DFT results

When the (110) surface of rock-salt CrN (4.3 Å thick film) is calculated with PET-OMat-S (machine-learned potential) (remark: not the ground state), the surface energy is 1.89 J/m2.
When the (110) surface of chalcopyrite CuAlSe₂ (space group I-42d, No. 122) (5.9 Å thick film) is calculated with HSE03, the ionization potential is 6.09 eV.
We ran GGA-PBE on TiWNi₄ (space group C2/m, No. 12) and found that its volume is 12.4 Å³/atom.
When Si replacing P (Si_P) in Na₄HgP₂ (space group R-3m, No. 166) (1 out of 8) is calculated with GGA-PBEsol, the substitution energy is 1.94 eV.
We ran GGA-PBE on Sr2ZrTiO6 (space group Amm2) and found that its calculated band gap is 2.84 eV.
We ran AM05 on Sc2InY3Al6N12 (space group P31m) and found that its hole mass (harmonic mean over directions) is 1.094 m_e.
We ran r²SCAN on a neutral Nb-on-Ta antisite (Nb_Ta) in HfTa₂NbC₄ (space group C2/m, No. 12) (pure-element reservoirs, 32-atom supercell) and found that its formation energy is 0.12 eV.
When the (110) surface of Rb₃BrI₂ (space group P4/mmm, No. 123) (12.1 Å thick film) is calculated with HSE06@PBE, the calculated smallest direct gap is 4.325 eV.
We ran r²SCAN on a neutral Te vacancy (V_Te) in antifluorite K₂Te (24-site supercell) and found that its mean outward shift of the defect site's first shell of neighbours is 0.034 Å and its largest shift of a host atom is 0.034 Å.
When Hg replacing In (Hg_In) in Sc₃InN₄ (space group I4/mmm, No. 139) (1 out of 4) is calculated with LDA (remark: doubtful), the net spin moment of the cell is 0.182 μB and the largest spin moment on one atom is 0.046 μB.
When HfOs (Pm-3m) is measured, the volume is 16.99 Å³/atom (diffraction). We ran GGA-PBEsol on HfOs (space group Pm-3m, No. 221) and found that its volume is 16.7 Å³/atom.
When Zr3C (space group P6322) is calculated with SCAN (remark: doubtful: it includes the strain energy of another functional's geometry), the formation energy is -0.48 eV/atom.
We ran MACE-MPA-0 (machine-learned potential) on ZrTi5N6 (space group C2/m) and found that its bulk modulus is 250 GPa.
When Te replacing Sb (Te_Sb) (site 1 of 2) in In₃PSb₂ (space group P3m1, No. 156) (1 out of 8) is calculated with r2SCAN+D4+SOC, the density of states within about 0.4 eV of the Fermi level is 0.123 states/eV per atom.
We ran revPBE+D3(BJ) on a sheet of AuGaS₂ (space group R3m, No. 160) (2L) and found that its density of states within about 0.2 eV of the Fermi level is 0.231 states/eV per atom.
When GaAlSb2 (space group P3m1) is calculated with PET-MAD-S 1.6 (machine-learned potential), the volume is 29.2 Å³/atom.
In the lab, CaWO4 (I41/a) shows a = 5.26, c = 11.35 Å (scheelite). When CaWO4 (space group I41/a) is calculated with GGA-PBE, the lattice constant a is 5.314 Å and the lattice constant c is 11.52 Å.
We ran LDA on a neutral N-on-C antisite in Ti2CN (space group R-3m) (28-atom cell, from the pure elements) (remark: doubtful: it includes the strain energy of another functional's geometry) and found that its formation energy is -2.58 eV.
When a neutral N interstitial in TaNbN (space group P31m) (27-atom cell, from the pure elements) is calculated with r²SCAN, the formation energy is -1.41 eV.
Experimentally, TiO2 (P42/mnm) has an ionisation energy of 7.36 eV (single crystal, (001) face, photoelectron spectroscopy). When the (101) surface of rutile TiO₂ (9.9 Å thick film) is calculated with LDA, the ionization potential is 7.06 eV.
We ran GGA-PBEsol on the (110) surface of RbKCl₂ (space group P4/mmm, No. 123) (9.4 Å thick film) and found that its ionization potential is 6.06 eV.
When the (001) surface of HfZrO₄ (space group P2₁/c, No. 14) (8.0 Å thick film) is calculated with GGA-PBEsol, the surface energy is 1.53 J/m2.
We ran r²SCAN on a neutral Al vacancy (V_Al) in HfAl (space group P4/mmm, No. 123) (32-site supercell) and found that its mean outward shift of the defect site's first shell of neighbours is 0.005 Å and its largest shift of a host atom is 0.064 Å.
When a sheet of WMoS₂Se₂ (space group Pm, No. 6) (3L) is calculated with optB88-vdW, the electron affinity is 4.23 eV.